Calculated properties

Fe4 Pd2 Pt3 (space group Fmm2, No. 42) | MACE-MPA-0 (machine-learned potential) | G_Hill 77.37 GPa | isotropic Young's modulus in the Voigt–Reuss–Hill (VRH) scheme 203.9 GPa | maximum phonon frequency at Γ (simulation cell) 213.2 cm⁻¹ | Poisson's ratio (Hill) 0.318 | longitudinal wave velocity of the polycrystalline aggregate 4.688 km s⁻¹ | transverse sound velocity vt of the polycrystalline aggregate 2.422 km s⁻¹
Fe4Pt4Pd2MnNi5 (space group P2/m) | PBEsol | D(E) averaged from about 0.4 eV below to about 0.4 eV above EF 0.924 states/eV per atom | spin polarization around the Fermi energy -48.03 % | maximum phonon frequency at Γ (simulation cell) 270.8 cm⁻¹ | largest single-site spin moment (m_max) 3.519 Bohr magnetons | mixing energy relative to Fe₂Pt₂PdNi₃ and Fe₂Pt₂PdMn₃ in the C2/m structure -11.89 meV/atom
LiNbO3-type LiTaO₃, point defect Co_Ta, 1 out of 8 | PBEsol | total magnetization of the cell 2 Bohr magnetons | largest single-site spin moment (m_max) 1.134 Bohr magnetons
Ge1 La1 Zn3 (space group Fmm2, No. 42) | r2SCAN | unit-cell parameter a 5.979 Å | b lattice parameter 5.988 Å | lattice parameter c 10.77 Å | mass density 7.026 g/cm^3 | ⟨dNN⟩ 2.645 Å | mean Ge–neighbor distance (5 nearest neighbors) 2.589 Å
Au3 Ca2 Pd2(001) (space group C2/m, No. 12), slab thickness = 6.4 Å | HSE06 | theoretical band gap 0.00 eV
Ge3 Ni5 Pd1 (space group Amm2, No. 38) | MACE-MPA-0 (machine-learned potential) | transverse sound velocity vt of the polycrystalline aggregate 2.292 km s⁻¹ | elastic-constant Debye temperature TD 330.8 K
Mg1 Mo3 S4 (space group P1̄, No. 2), point defect Sc_Mg, 1 out of 4 | SevenNet-0 (machine-learned potential) | substitution energy E_sub -1.35 eV
Pt3AgCu8, (001) film, about 13 Å thick ({111} on the underlying cubic axes) | HISS | theoretical band gap 0.00 eV
Mg3BN3 (space group P63/mmc) | CAM-B3LYP | theoretical maximum gap around the Fermi energy 5.790 eV | theoretical energy of the lowest unoccupied state relative to the highest occupied state 5.790 eV
Cd2 S1 Se4 Te1 Zn4 (space group Cm, No. 8) | HSE06 | formation energy per atom -0.77 eV/atom
ordered GaTe₀.₅Se₀.₅ (space group C2/m, No. 12), two-dimensional (2D) nanosheet, 1-layer slab | MS0 | electron affinity χ 3.87 eV
ordered In₀.₄Ga₀.₆P(100) (space group I4̄m2, No. 119), slab thickness = 7.9 Å | PBEsol | specific surface energy 0.77 J/m2
Cl3 F3 Tl2 V1 (space group Fmm2, No. 42) | optB86b-vdW+U | largest single-site spin moment (m_max) 1.000 Bohr magnetons
Au1 Ni1 Pd1 Ti1(100) (space group I4̄m2, No. 119), slab thickness = 11.5 Å | EAM (force field) | specific surface energy 1.40 J/m2
Ge1 Si3 V1 W1 (space group Amm2, No. 38), point defect Mo_W, 1 out of 6 | r2SCAN | D(E) averaged from about 0.4 eV below to about 0.4 eV above EF 0.317 states/eV per atom
S1 Se2 Sr3(112̄0) (space group P3̄m1, No. 164), slab thickness = 4.3 Å | HSE06 | electron affinity χ 1.89 eV
face-centered cubic Zr, point defect Ti_Zr, 1 out of 27 | AM05 | D(E) averaged from about 0.4 eV below to about 0.4 eV above EF 1.506 states/eV per atom
tetragonal LaVO₄ | DD-RSH-CAM | theoretical maximum gap around the Fermi energy 6.043 eV | theoretical energy of the lowest unoccupied state relative to the highest occupied state 6.043 eV; vs measured: LaVO4 (monoclinic monazite, P21/c): band gap = 3.5 eV (powder)
Ni2 Np1 Si2 (space group I4/mmm, No. 139), point defect Al_Si, 1 out of 16 | PBEsol | substitution energy E_sub 1.18 eV
Ag1 In2 Sn1 Sr1 (space group I4mm, No. 107), point defect V_Sr (q = 0), pure-element reservoirs, 25-atom supercell | PET-OMat-S (machine-learned potential) | E_f 2.56 eV
NiIn2GeO6 (space group R3) | r2SCAN | unit-cell parameter a 5.246 Å | lattice parameter c 13.76 Å
Cl1 Sb1 Te1 (space group P3m1, No. 156), point defect V_Cl (q = 0), supercell size: 27 atoms | r²SCAN+D3(BJ) (remark: doubtful) | total magnetization of the cell 0.500 Bohr magnetons | largest single-site spin moment (m_max) 0.069 Bohr magnetons
C1 N3 Nb3 Ti1(112̄0) (space group R3m, No. 160), slab thickness = 7.7 Å | r2SCAN | work function Φ 3.50 eV
Al1 Sb1 (space group P6₃/mmc, No. 194) | r2SCAN | compression modulus 67 GPa; vs measured: Al1 Sb1 (zincblende, F-43m): bulk modulus = 58.2 GPa
Cu6 La1 Ni6 (space group C2/m, No. 12), point defect Co_Ni (12-fold site), 1 out of 12 | LDA (remark: doubtful: it includes the strain energy of another functional's geometry) | substitution energy E_sub 0.69 eV
Ge7 Mo3 Si1 Ti1 (space group Pm, No. 6) | r²SCAN+SOC | D(E) averaged from about 0.4 eV below to about 0.4 eV above EF 0.384 states/eV per atom
Ni6 Pd3 Pt1 (space group Pm, No. 6) | r2SCAN | V/N 12.6 Å^3/atom
Cd2SnS2Se (space group P3m1), (11-20) surface, 9.9 Å film | r2SCAN | specific surface energy 0.46 J/m2
Cl1 Ga1 (space group C2/m, No. 12), two-dimensional (2D) nanosheet, 1-layer slab | HSE06+D3 | VBM depth below vacuum 5.12 eV
N4 Nb2 V1 Zr1(100) (space group Imm2, No. 44), slab thickness = 5.9 Å | r²SCAN+SOC (remark: doubtful: it includes the strain energy of another functional's geometry) | specific surface energy 2.58 J/m2
Fr1 Li3 S2 (space group P3̄m1, No. 164) | rSCAN | V/N 33.9 Å^3/atom
Ag1 B1 O4 Zn2(100) (space group I4̄2m, No. 121), slab thickness = 4.7 Å | r2SCAN | electron affinity χ 4.99 eV